DFT results

TiAlN(100) slab in I-4m2, no. 119, 8.3 Å thick film
functional: r²SCAN
surface energy σ: 1.1 J m⁻²

Ba2WO3F4 in Cc, no. 9, point defect Cl_F (site 3 of 4), 1 in every 16 substituted
functional: HSE06
length of lattice vector a: 11.55 Å
lattice parameter b: 9.539 Å
c: 7.249 Å
mean dopant-site bond length (CN = 8): 3.093 Å
ΔV_atom/V_atom: 2.658 %

fcc Au, point defect As_Au, 1 in every 27 substituted
functional: PBEsol
D(E) averaged from about 0.4 eV below to about 0.4 eV above E_F: 0.279 states/eV per atom

Zr4Ir4SiGe3 in Pm, no. 6
functional: r²SCAN+rVV10
enthalpy of formation: -1.0 eV/atom

MoGeSi in P4/nmm, (100) surface, 3.4 Å film
functional: PBEsol
surface energy σ: 2.1 J m⁻²

LaFe2Si, (11-20) film, about 8 Å thick (on the ordered crystal's own axes), with Ni for the outermost Fe
functional: HSE06
calculated band gap: 0.0 eV

BaSbP2 in C2/m, no. 12
functional: HSEsol
calculated band gap: 0.0 eV

In7AlP6As2 in R3m, no. 160, neutral point defect Al_In (site 7 of 7), 48-atom cell, chemical potentials of the pure elements
functional: r²SCAN+rVV10
remark: doubtful: it includes the strain energy of another functional's geometry
formation energy: -0.6 eV

stannite Cu2CdGeSe4 in I-42m, no. 121, point defect Na_Cd, 1 in every 4 substituted
functional: HSE06
remark: doubtful: it includes the strain energy of another functional's geometry
ΔE_sub: 0.3 eV

orthorhombic CuGeO3 in Pmma
functional: rev-vdW-DF2
D(E) averaged from about 0.4 eV below to about 0.4 eV above E_F: 0.217 states/eV per atom
spin polarization around the Fermi energy: -39.20 %
largest atomic spin magnetic moment: 0.582 μB

Cs2KCrBr6 in Fm-3m, (110) surface, 15.7 Å film
functional: r²SCAN
electron affinity (EA): 4.2 eV

Mo2Se3Te in P2/m, no. 10, 2D form, 2-layer-thick film
functional: HSE12s
calculated lowest direct bandgap: 1.671 eV
experiment: Mo2Se3Te (alloy, P63/mmc): optical gap 1.42 eV (1 layer, photoluminescence peak)

BaAgBiS3 in P21/m
functional: PBEsol
volume: 25 Å³ per atom

Pd3Nb6S16Br2 in P1, no. 1, dopants on mutually distant sites
functional: HSE06+D3(BJ)
D(E) averaged from about 0.4 eV below to about 0.4 eV above E_F: 0.171 states/eV per atom

Pb6SnS3Se4 in P1, no. 1, neutral point defect S_Se (site 1 of 4), supercell size: 28 atoms
functional: PBEsol
calculated HOMO-LUMO energy gap ΔE_HL: 0.051 eV

Co5Se8 in F-43m, (001) surface, 14.5 Å film
functional: HSE06
calculated band gap: 0.0 eV